DFT results

[Buckingham (force field)] rutile titanium dioxide (space group P42/mnm): volume = 10.1 Å³/atom; vs measured: volume = 10.41 Å³/atom (diffraction)
[DFT-LDA] PbSe (lead selenide) (space group P21/m), at a pressure of 1.5 GPa: volume = 28.7 Å³/atom; vs measured: PbSe (Fm-3m) at ambient pressure: volume = 28.67 Å³/atom (298 K, diffraction)
[GGA-PBEsol] Ru3Ti (space group Pm-3m): volume = 13.8 Å³/atom
[GGA-PBEsol] CuAlSn2O6 (space group R3): volume = 10.9 Å³/atom
[GGA-PBEsol] Si3Ti2V (space group Amm2), at a pressure of 8 GPa: volume = 13.0 Å³/atom
[rev-vdW-DF2] 3R-tungsten diselenide (space group R3m), under biaxial strain of +1% in the (0001) plane: volume = 20.9 Å³/atom; vs measured: unstrained WSe2 (P63/mmc): volume = 20.26 Å³/atom (diffraction)
[mBEEF] C15 TaV2 (space group Fd-3m): volume = 14.7 Å³/atom; vs measured: volume = 15.29 Å³/atom (diffraction)
[SCAN] CsN2V (space group Fd-3m): volume = 18.1 Å³/atom
[BEEF-vdW] AuCuSe4SnZn (space group I-4): volume = 26.1 Å³/atom
[TM] GaGeNi5 (space group P4/mmm): volume = 11.9 Å³/atom
[r²SCAN] Rb2CuBr3Cl (space group Amm2) (remark: not the ground state): volume = 36.5 Å³/atom
[GGA-PBEsol] ORb6Te2 (space group P-3m1): volume = 36.0 Å³/atom